Calculated properties

[DFT-r2SCAN] Pb2GeSiO6 (space group P21/m, #11): calculated least direct gap = 3.83 eV
[DFT-HSE06] Cu2As2Te3I2 (space group P-3m1, #164): calculated least direct gap = 1.00 eV
[DFT-HSE06] KCuHfTe3 (space group Cmcm, #63): calculated least direct gap = 0.32 eV
[DFT-HSE06] Cs2PoO3 (space group P321, #150): calculated least direct gap = 4.63 eV
[DFT-HSE06] MoSBr (space group F-43m, #216): calculated least direct gap = 1.87 eV
[DFT-PBE] KCdAs (space group P4/nmm, #129): calculated least direct gap = 0.17 eV
[DFT-HSE06] BaMgMo2O8 (space group P-3m1, #164): calculated least direct gap = 5.93 eV, density = 3.94 g/cm³, energy above competing phases = 5 meV/atom
[r2SCAN+U+rVV10] cubic perovskite rubidium trichloromanganate: calculated least direct gap = 4.84 eV
[r2SCAN+U] double perovskite La2NiTiO6: calculated least direct gap = 3.49 eV
[DFT-HSE06] CuSi2P3 (space group Imm2, #44): calculated least direct gap = 0.27 eV
[DFT-HSE06] KNaNb2O4 (space group R-3m, #166): calculated least direct gap = 2.44 eV
[DFT-HSE06] sodium hexachlorotantalate (space group P312, #149): calculated least direct gap = 4.05 eV
[DFT-r2SCAN] vanadium(III) oxyfluoride (space group Pnma, #62): calculated least direct gap = 0.22 eV
[r2SCANh] KCaSb (space group F-43m, #216): calculated least direct gap = 2.41 eV, density = 2.85 g/cm³
[r2SCAN+U] Li3Fe3SbO8 (space group C2/m, #12): calculated least direct gap = 0.77 eV
[DFT-HSE06] Ba2SbAs (space group P31m, #157): calculated least direct gap = 1.07 eV
[r2SCAN+U] NiMoF6 (space group R-3): calculated least direct gap = 2.01 eV
[rev-vdW-DF2] TlCdO2Cl (space group P-3m1): calculated least direct gap = 0.31 eV
[DFT-HSE06] CsGdZnTe3 (space group Cmcm): calculated least direct gap = 1.98 eV, density = 5.41 g/cm³; vs expt.: optical gap 2.13 eV (at an unstated temperature, by optical absorption, on a single crystal), density 5.679 g/cm³ (orthorhombic, 153 K, calculated from X-ray cell)
[DFT-HSE06] InAlSe3 (space group R3m): calculated least direct gap = 1.84 eV
[DFT-HSE06] RbAu3Se2 (space group P-3m1, #164): calculated least direct gap = 2.94 eV, density = 7.19 g/cm³, energy above competing phases = -65 meV/atom
[r2SCANh] MgCd2TeO6 (space group R3, #146): calculated least direct gap = 3.07 eV, density = 6.44 g/cm³, energy above competing phases = 17 meV/atom
[DFT-PBE] chalcopyrite MgSiN2 (space group I-42d): calculated least direct gap = 3.71 eV; vs expt.: MgSiN2 (Pna21): smallest direct gap 6.35 eV (film, optical transmittance)
[DFT-HSE06] GeF2 (space group Pnma): calculated least direct gap = 5.72 eV
[DFT-HSE06] BiAu3I4Br2 (space group P-1): calculated least direct gap = 1.67 eV
[DFT-HSE06] Cs2TeAt4I2 (space group I4/mmm): calculated least direct gap = 1.60 eV
[DFT-PBE] Hf5B2O13 (space group C2, #5): calculated least direct gap = 4.11 eV
[DFT-HSE06] Li5CuS3 (space group P3m1, #156): calculated least direct gap = 3.32 eV, density = 2.41 g/cm³, energy above competing phases = 4 meV/atom
[DFT-r2SCAN] rubidium ozonide (space group P21, #4): calculated least direct gap = 1.77 eV
[r2SCAN+U] CaMn(SeO3)2 (space group Pc, #7): calculated least direct gap = 3.58 eV
[DFT-HSE06] magnesium orthotellurate (space group R-3, #148): calculated least direct gap = 5.34 eV
[DFT-r2SCAN] K2NaFeO2 (space group Ama2, #40): calculated least direct gap = 1.62 eV